DFT results

Crystal	Space group	System	Functional	Calculated band gap Eg [eV]	experimental value
Pb5Se3Te2	C2/m	(0001) plane strained biaxially by -2.4%, remaining dimensions unchanged	r2SCAN0	1.34	-
SnSiC2	P6_3mc	[11-20] axis strained uniaxially by +1.5%	DFT (r2SCAN)	1.73	-
Al3InN4	Pm-3m	[110] axis strained uniaxially by -1%	PBE0@PBE	3.99	-
lead chloride	P6_3mc	-	PBE0	5.20	PbCl2 (orthorhombic, Pnma): band gap 4.88 eV (298 K)
MnCoB	Fmmm	-	revPBE	0.00	-
chalcopyrite magnesium silicon phosphide	-	-	DFT (PBEsol)	1.15	band gap 2.34 eV (chalcopyrite, UV-vis-NIR transmittance)
Bi3SbTe6	R3m	-1.6% biaxial strain in the (0001) plane	PBE+D3	0.26	-
HgMg3S2Se2	Cmm2	-	HSE06@PBE	2.48	-